Calculated properties

DFT (r2SCAN) gives BaCaIn2AsP in C2/m (remark: doubtful) a conduction-band effective mass of 0.18 m_0.
rev-vdW-DF2+SOC gives Cu2NiSr in R3m a density of states within about 0.2 eV of the Fermi energy of 0.477 states/eV per atom.
TASK gives Ir2RuW in I-4m2 (keeping the WRuNi2 lattice) a calculated E_gap of 0.00 eV.
PET-OMat-S (machine-learned potential) gives NbHf in Fd-3m a heat of formation of 0.12 eV per atom.
DFT (PBEsol) gives ZnMg2N2 in I4/mmm a calculated minimum direct band gap of 0.464 eV.
DFT (PBEsol) predicts that 27R-silicon carbide in R3m (+2% strain applied along the [0001] axis) has a static ε_r of 10.7. Experiment gives unstrained SiC (α, 6H, P63mc) a static permittivity of 10.2.
r2SCAN+rVV10+SOC gives In2Ni4ScLa in P-6m2 a volume of 17.4 Å³ per atom.
DFT (PBEsol) predicts that AuLi2Ge in F-43m has a volume of 14.5 Å³ per atom. As measured, it has a volume of 14.68 Å³/atom (diffraction).